First-principles data

w-BN (space group P63mc) (-2.4% uniaxial strain along [1-100]) was studied in B3LYP, where its theoretical min. direct gap equals 10.35 eV. Experiment gives BN (hexagonal (h-BN), P63/mmc) a smallest direct gap of 6.45 eV (film, doped, 300 K, photocurrent excitation spectroscopy).
Sc2Se3 (space group #148) was studied in DFT (LDA) (remark: doubtful), where its electron effective mass m* equals 0.90 m_0.
Within PBEsol+D3(BJ), rhombohedral double perovskite Ba2BiSbO6 ((0001) biaxial strain, ε = +1%) is found to have an E_strained − E_unstrained of 2.303 meV per atom and a mean in-plane stress (negative in compression) of 2.329 GPa.
Within DFT-PBEsol, K2HgSnSe4 (space group I-42m) (at 2 GPa) is found to have a lowest optical-branch frequency at the BZ center (negative for an imaginary mode) of 36.56 cm-1, a one-third of the trace of the high-frequency dielectric tensor of 7.472, an isotropically averaged refractive index n(λ → ∞) of 2.733 and a birefringence (n_e − n_o) of 0.564.